How well do first-principles methods describe C9H7I2Mo (P-1)?

Volume: expt.: 13.57 Å³/atom (291 K, diffraction) | calculated: r²SCAN+rVV10 13.09 Å³/atom